DFT results

Task: estimate the HSE06 result for RbAgSiCl6 (P312).
Answer: absorption edge at α = 10 μm⁻¹ 6.335 eV, R at 589 nm 6.269 %, n(589 nm) 1.668, optical constant k at λ = 589 nm 0.000, n(193 nm) 1.991 and optical constant k at λ = 193 nm 0.173

Q: What does OFR2 give for Al2B5N4P3 (Imm2)?
A: The DOS within ~0.4 eV of E_F is 0.175 states/eV per atom.

Task: estimate the HSE06 result for plutonium trifluoride (P6_3/mmc, hexagonal).
Answer: calculated bandgap energy 3.73 eV

Q: What does MACE-MPA-0 (machine-learned potential) give for TiMoTaC3 (P3m1, trigonal)?
A: The formation enthalpy is -0.52 eV per atom.

As measured, Lu2V2O7 (Fd-3m) has an ordered moment of 0.97 μB (powder, for V, 5 K, SQUID saturation moment per V).
Task: estimate the r²SCAN result for pyrochlore Lu2V2O7 (Fd-3m, cubic) (ferromagnetic (001) planes stacked antiferromagnetically).
Answer: largest on-site spin moment 0.952 μB and energy difference E − E_FM (reference initialized as FM) 16.05 meV per V atom

Q: What does PBEsol give for Ni8Sb2P (C2/m) (remark: doubtful: it relaxed to a cell whose proportions differ from the given one's by over 8%)?
A: The DOS within ~0.4 eV of E_F is 0.601 states/eV per atom, the Voigt–Reuss–Hill shear modulus is 58.55 GPa, the E_VRH is 158.7 GPa, the Hill-averaged Poisson ratio is 0.355, the speed of sound (longitudinal, polycrystalline) is 5.355 km/s and the transverse elastic wave velocity in the polycrystal is 2.536 km/s.

Task: estimate the WC result for Zr2Au4Cd3 (P-3m1, trigonal).
Answer: DOS within ~0.2 eV of E_F 0.445 states/eV per atom

Task: estimate the PBEsol result for Nb3ZrBi2P2 (P3m1, trigonal).
Answer: single-crystal elastic constant C33 174.9 GPa, single-crystal elastic constant C44 100.0 GPa, Hill-averaged Poisson ratio 0.308, speed of sound (longitudinal, polycrystalline) 4.839 km/s, transverse elastic wave velocity in the polycrystal 2.547 km/s and Debye temperature Θ_D from the average sound velocity 314.0 K

Q: What does PBEsol give for AgMnF3 (Pm-3m, cubic)?
A: The formation enthalpy is -1.58 eV per atom.

Q: What does BLYP give for ordered LaZn0.25Cd0.5Hg0.25Si (C2, monoclinic) (under an applied pressure of 1.5 GPa)?
A: The DOS within ~0.4 eV of E_F is 0.628 states/eV per atom.

Task: estimate the PBEsol result for Tb3ZrP4 (Cmmm, orthorhombic).
Answer: mass density 7.017 g cm⁻³, mean nearest-neighbor separation 2.705 Å, a 7.763 Å, b-axis lattice constant 10.94 Å, length of lattice vector c 3.858 Å and average nearest-neighbor distance at the 6-coordinate P site 2.736 Å

Task: estimate the HLE17 result for Pb2BiNbO6 (R3).
Answer: conduction-band effective mass 2.05 m₀

Q: What does MACE-MPA-0 (machine-learned potential) give for Ir5Pd (P4/mmm, tetragonal)?
A: The formation enthalpy is 0.03 eV per atom.

Task: estimate the HSE06 result for MgFe2B2 (I4/mmm, tetragonal).
Answer: net magnetic moment μ 0.00 μB per atom

Task: estimate the MS1 result for La2CrRu3P4 (P-4m2).
Answer: DOS within ~0.2 eV of E_F 0.523 states/eV per atom, spin polarisation near the Fermi level -4.92 % and largest on-site spin moment 3.172 μB

Q: What does HSE06 give for RbYIn2Cl6 (R3, rhombohedral)?
A: The calculated bandgap energy is 4.58 eV.

Task: estimate the LDA+U result for La2CCl2 (P-3m1, trigonal).
Answer: atomic volume 24.6 Å³ per atom

Task: estimate the PBEsol result for scandium bismuthide (R-3m, rhombohedral) (with the lattice vectors of AmBi).
Answer: DOS within ~0.4 eV of E_F 0.283 states/eV per atom

Q: What does PBEsol give for BaCuPSe4 (I-4, tetragonal)?
A: The bulk modulus B_0 is 30 GPa.

Task: estimate the PET-OMat-S (machine-learned potential) result for V5B6 (Cmmm, orthorhombic).
Answer: atomic volume 8.8 Å³ per atom

Task: estimate the r²SCAN result for ordered Hg0.4Mg0.6S0.8Se0.2 (I-4m2, tetragonal).
Answer: hole conductivity effective mass (directional harmonic mean) 0.471 m₀, Voigt–Reuss–Hill shear modulus 17.63 GPa, E_VRH 47.97 GPa, single-crystal elastic constant C11 89.22 GPa and single-crystal elastic constant C12 35.17 GPa

Task: estimate the PBEsol result for HfRhPb (Pnma, orthorhombic) (uniaxial strain ε = +0.75% along [100]).
Answer: atomic volume 19.7 Å³ per atom

Q: What does Stillinger-Weber (force field) give for ordered Zn0.75Hg0.25Se (Pmm2, orthorhombic)?
A: The Voigt–Reuss–Hill shear modulus is 25.62 GPa, the E_VRH is 67.69 GPa, the Hill-averaged Poisson ratio is 0.321, the speed of sound (longitudinal, polycrystalline) is 3.971 km/s, the transverse elastic wave velocity in the polycrystal is 2.040 km/s and the Debye temperature Θ_D from the average sound velocity is 235.7 K.

When ZnS (F-43m) is measured, the highest zone-centre phonon is 277 cm⁻¹ (Raman scattering at room temperature).
Task: estimate the PBEsol result for zinc sulphide (P3m1, trigonal) (remark: without LO-TO splitting).
Answer: ω_max(Γ) 339 1/cm

Q: What does r²SCAN give for RuCoNi2 (Imm2, orthorhombic)?
A: The DOS within ~0.2 eV of E_F is 0.894 states/eV per atom, the avg. Fermi velocity v_F is 3.013 10⁵ m/s, the spin polarisation near the Fermi level is -52.99 % and the largest on-site spin moment is 1.873 μB.

Task: estimate the PBEsol result for Fe2Pd6Au (Fmmm, orthorhombic) (FM state).
Answer: a 3.879 Å, b-axis lattice constant 11.37 Å, length of lattice vector c 11.64 Å, mass density 12.25 g cm⁻³ and mean nearest-neighbor separation 2.641 Å

Task: estimate the optPBE-vdW result for Ga2Al4Sb3As3 (P3m1, trigonal).
Answer: formation enthalpy -0.31 eV per atom

Task: estimate the SCAN result for beta1-trinickel silicide.
Answer: DOS within ~0.2 eV of E_F 0.532 states/eV per atom and avg. Fermi velocity v_F 1.585 10⁵ m/s

Task: estimate the PBEsol result for Ru2CoAl2 (I4/mmm, tetragonal).
Answer: atomic volume 13.1 Å³ per atom

Task: estimate the HSE06 result for lithium peroxide (Cmce, orthorhombic).
Answer: hole conductivity effective mass (directional harmonic mean) 1.845 m₀

Q: What does HSE06 give for Sn4PbSe5 (I4/m, tetragonal) (uniaxial strain ε = +2.4% along [100])?
A: The calculated bandgap energy is 0.00 eV.

Q: What does HSE06 give for TaCu6Al5 (Cmmm) (+0.8% biaxial strain in the (001) plane)?
A: The calculated bandgap energy is 0.00 eV.